We ran PBEsol on lithium triniobate (space group #15) and found that its static permittivity is 31.6. Measurements on LiNb3O8 (P21/c) find a static permittivity of 34.
We ran MEAM (force field) on Cu₃Pt₂ (space group #166) ((0001) biaxial strain, ε = +1.2%) and found that its energy relative to the unstrained cell is 3.431 meV/atom and its mean in-plane stress, positive in tension is 3.296 GPa.
When CdHg₃S₂Se₂ (space group #35) is calculated with LDA, the lowest optical phonon at the zone centre (negative if imaginary) is 19.29 cm⁻¹.
When ZnCd₅Te₂S₂Se₂ (space group #8) is calculated with r²SCAN, the calculated band gap is 0.84 eV.
When AlInPt₂Zn₄ (space group #187) is calculated with PBEsol, the lowest optical phonon at the zone centre (negative if imaginary) is 18.33 cm⁻¹.
When Al₃Co₂Rh (space group #123) is calculated with HSE06, the calculated band gap is 0.00 eV.
We ran HSEsol on iridium monoboride (space group #187) and found that its calculated band gap is 0.00 eV.
When GaWO4F (space group P4/nmm) is calculated with r²SCAN, the mean electron mass is 1.30 m_e.
We ran PBEsol on NbScSr₂O₆ (space group #12) (strained +1.2% in shear between [001] and [010]) and found that its lowest optical phonon at the zone centre (negative if imaginary) is 66.36 cm⁻¹, its mean electronic relative permittivity is 4.979 and its long-wavelength refractive index (mean over directions) is 2.231.
We ran r²SCAN on CuAu-ordered AlGaN₂ (space group #115) (at p = 16 GPa) (remark: doubtful) and found that its mean electron mass is 0.37 m_e.
When MoTiSiGe3 (space group C2) (-0.75% biaxial strain in the (010) plane) is calculated with HSE06, the density of states within about 0.2 eV of the Fermi level is 0.223 states/eV per atom, the energy relative to the unstrained cell is 1.779 meV/atom and the mean in-plane stress, positive in tension is -2.916 GPa.
We ran PBEsol on Cs₂O₈IBr (space group #119) ((001) biaxial strain, ε = +1.5%) and found that its energy relative to the unstrained cell is 0.762 meV/atom and its mean in-plane stress, positive in tension is 0.367 GPa.
When zincblende zinc sulfide (space group #216) (biaxially strained by +1.6% in the (110) plane, cell otherwise fixed) is calculated with r²SCAN, the energy relative to the unstrained cell is 5.630 meV/atom and the mean in-plane stress, positive in tension is 2.784 GPa.
We ran WC on Ti₂TaSiC₄ (space group #156) and found that its volume is 12.6 Å³/atom.
When Ga₂CS (space group #122) ((100) biaxial strain, ε = -1.2%) is calculated with r²SCAN (remark: doubtful: two programs disagree under PBEsol), the lattice constant c is 9.692 Å, the mean distance to the nearest neighbour is 2.076 Å, the shortest distance from C to its first shell of neighbours is 1.967 Å and the longest distance from C to its first shell of neighbours is 1.969 Å.
We ran HSE06 on SnCu₂Ni (space group #38) and found that its calculated band gap is 0.00 eV.
We ran HSE06+D3(BJ) on PtTe (space group #166) ((0001) biaxial strain, ε = -0.8%) (remark: without LO-TO splitting) and found that its top optical phonon is 201 cm-1. Experiment gives PtTe (R-3m) a highest zone-centre phonon of 185.1 cm⁻¹ (film, Raman).
We ran PBEsol on Sn4CdSeTe4 (space group R3m) and found that its energy of formation is -0.31 eV/atom.
We ran SCAN on GaFe₃ (space group #71) and found that its net moment is 1.91 μB/atom.
We ran WC on Ba₃S₂Te (space group #164) and found that its hole mass (harmonic mean over directions) is 0.577 m_e.
We ran HSE06 on orthorhombic cesium lead bromide (+0.8% strain applied along the [010] axis) and found that its calculated band gap is 3.68 eV.
When PH₂F₃ (space group #63) (at p = 1 GPa) is calculated with HSE06+D3, the lattice constant a is 5.630 Å, the lattice constant b is 7.690 Å, the lattice constant c is 6.046 Å, the density is 2.283 g/cm³, the mean distance to the nearest neighbour is 1.495 Å and the shortest distance from H to its first shell of neighbours is 1.379 Å.
When Hg₄S₂SeTe (space group #38) is calculated with PBEsol, the lowest optical phonon at the zone centre (negative if imaginary) is 14.00 cm⁻¹.
We ran PBEsol on Ga₂BaH₂ (space group #164) and found that its volume is 16.6 Å³/atom. As measured, it has a volume of 17.40 Å³/atom (diffraction).
We ran GW (G₀W₀@r2SCAN) on K₄IClBr₂ (space group #82) (biaxially strained by +2.25% in the (001) plane, cell otherwise fixed) and found that its calculated smallest direct gap is 6.802 eV.
When Hf3Ni (space group P4/mmm) is calculated with OFR2, the calculated band gap is 0.00 eV.
When WGeSi (space group #43) is calculated with PBEsol, the volume is 14.1 Å³/atom.
When In₅AsP₂SO₂ (space group #25) is calculated with PBEsol, the volume is 24.8 Å³/atom.
We ran r²SCAN on Sn₂Ca (space group #11) and found that its lattice constant a is 4.667 Å, its lattice constant b is 4.394 Å, its lattice constant c is 8.440 Å, its density is 5.534 g/cm³, its mean distance to the nearest neighbour is 3.156 Å and its mean distance from Sn to its 12 nearest neighbours is 3.444 Å.
We ran rVV10 on epsilon-indium monoselenide and found that its volume is 30.8 Å³/atom.
We ran LDA on RhV (space group #221) (in the unit cell of VCo) and found that its calculated band gap is 0.00 eV.
When MoW₃GeSi₇ (space group #99) is calculated with PET-MAD-S 1.6 (machine-learned potential), the energy of formation is -0.29 eV/atom.